First-principles data

With CHGNet 0.3.0 (machine-learned potential), we obtain for FeNbO4 (ferric niobate) (space group Cmmm) (+2% biaxial strain in the (001) plane) (remark: not the ground state) a V/N of 11.8 Å³/atom. Experimentally, unstrained FeNbO4 (P2/c) has a volume of 10.82 Å³/atom (diffraction). With PBEsol, we obtain for ScGa2AlO6 (space group R3) (+1.2% uniaxial strain along [0001]) a mean transverse strain ε_trans of -0.263 %. With PBE, we obtain for MnFe2Pd2Ni7 (space group Pmm2) (-0.8% uniaxial strain along [010]) a V/N of 12.0 Å³/atom. With PBEsol, we obtain for cubic Laves phase NbCo2 (-1% biaxial strain in the (001) plane) a density of states within about 0.2 eV of the Fermi energy of 1.629 states/eV per atom. Calculations on Rb5Fe3O6 (space group I-42d) with PBE+U yield an E_f of -1.57 eV atom⁻¹. With PBEsol, we obtain for Ta5Ti2C6Si (space group R3m) an E_f of -0.71 eV atom⁻¹. Calculations on KSbO3 (potassium metaantimonate) (space group Pnma) (+2.4% biaxial strain in the (100) plane) with PET-OMAD-S (machine-learned potential) (remark: doubtful) yield a strain energy E_s of 13.35 meV per atom and a mean biaxial stress (tension positive) of 6.635 GPa. Calculations on perovskite LaNiO3 (space group R-3c) with revPBE yield a density of states within about 0.2 eV of the Fermi energy of 0.433 states/eV per atom. With PBE+D3, we obtain for PbSn2C3 (space group P3m1) (-1% uniaxial strain along [0001]) a V/N of 17.0 Å³/atom. Calculations on Ti4CN3 (space group Pm-3m) (-0.5% uniaxial strain along [110]) with PET-OMat-S (machine-learned potential) yield a strain energy E_s of 0.318 meV per atom and a uniaxial tensile stress (negative in compression) of -2.094 GPa. With PBEsol, we obtain for K2PdBr4 (dipotassium tetrabromopalladate) (space group P4/mmm) (remark: doubtful) a mean clamped-ion dielectric constant of 3.192 and a n_avg (long-wavelength limit, mean over directions) of 1.787. Calculations on CdZnS2 (space group P3m1) (+4.5% biaxial strain in the (0001) plane, other dimensions held) with PBE yield a theoretical direct gap E_g,dir of 1.136 eV.